## InCuSSe(11-20) surface (space group P3m1), d_slab = 6.0 Å
DFT (PBE) results
ionization energy: 5.0 eV

## AlNaSi (space group P4/nmm), neutral sodium antisite on the aluminum site (NaAl), 24-atom supercell, referenced to the pure elements
DFT (PBEsol) results
formation energy: 1.5 eV

## Sr8H8Br7Cl (space group P4mm), well-separated dopants
SevenNet-l3i5+D3(BJ) (machine-learned potential) results
interaction energy of the pair (negative for attraction): -0.006 eV

## Ru2NbTa(110) surface (space group P4/mmm), d_slab = 6.4 Å
DFT (PBEsol) results
work function: 4.6 eV

## ZnCuMgO3(11-20) surface (space group P3m1), d_slab = 9.6 Å
PET-OMat-S (machine-learned potential) results
surface energy: 0.9 J/m²

## Hf2S(10-10) surface (space group P63/mmc), d_slab = 8.7 Å
DFT (PBEsol) results
density of states within about 0.2 eV of the Fermi level: 0.877 states/eV per atom

## SnGeSi2O8 (space group C2), neutral vacancy on the oxygen sublattice (VO) (site 3 of 4), 24 atoms/cell
PBE0@PBE results
theoretical widest gap near the Fermi level: 5.964 eV
theoretical gap between filled and empty levels: 5.964 eV

## RhB (space group P63/mmc), (10-10) surface, 11.6 Å film
DFT (PBE) results
density of states within about 0.2 eV of the Fermi level: 0.195 states/eV per atom

## Ge2Sb2Se5 (space group P-3m1)
rev-vdW-DF2 results
remark: doubtful: the gap is so narrow that the bands may be crossed or inverted
theoretical smallest direct gap: 0.097 eV

## Na2GeO3 (space group Cmc21)
DFT (PBE) results
volume: 14 Å³ per atom
experimental value: volume 13.83 Å³/atom (diffraction)

## AlGaNAs(11-20) surface (space group P3m1), d_slab = 5.3 Å
DFT (PBEsol) results
mean distance to the nearest neighbour: 2.017 Å
distance between the film's outermost nuclei: 4.541 Å
shortest distance between two atoms: 1.829 Å

## HfTiZr3N5 (space group Imm2)
DFT (r2SCAN) results
density of states within about 0.4 eV of the Fermi level: 0.341 states/eV per atom